DFT results

AlAsIn2Sb2 [P3m1, trigonal], +2.4% biaxial strain in the (0001) plane by GGA-PBE → calculated bandgap 0.00 eV
rock-salt lead telluride by AM05 → calculated bandgap 0.70 eV [experiment: band gap 0.32 eV (rock salt, 300 K)]
YIn2Ga9N12 [P1] by GGA-PBE → calculated bandgap 1.19 eV
B2GaN2P [P3m1, trigonal] by r2SCAN+D3(BJ) → calculated bandgap 0.00 eV
HfLi8O6 [R-3, rhombohedral] by HSE06@PBE → calculated bandgap 7.36 eV
SrAl2ZrO6 [P4/mmm] by revTPSS → calculated bandgap 1.79 eV
GeSi [R3m, rhombohedral], +0.8% biaxial strain in the (0001) plane by PBE0 → calculated bandgap 1.65 eV [experiment: Si0.5Ge0.5 (alloy, amorphous): optical gap 1.45 eV (film, hydrogenated a-Si,Ge:H, about 50 at.% Ge, glow discharge, Tauc plot)]
ZrSSe [P3m1], on the lattice of SnSSe by GGA-PBE → calculated bandgap 0.58 eV [experiment: unstrained ZrSSe (alloy, P-3m1): band gap 1.32 eV (optical absorption)]
Cu2In [P6/mmm, hexagonal], on the lattice of LaCu2 by LDA → calculated bandgap 0.00 eV
CGe7 [Amm2, orthorhombic] by rev-vdW-DF2 → calculated bandgap 0.00 eV
SrHfO3 [Pm-3m], on the lattice of SrRuO3 by LDA → calculated bandgap 3.79 eV [experiment: unstrained SrHfO3 (cubic perovskite, Pm-3m): band gap 6.1 eV]
PbSc2Te4 [Pnma, orthorhombic] by r2SCANh → calculated bandgap 1.41 eV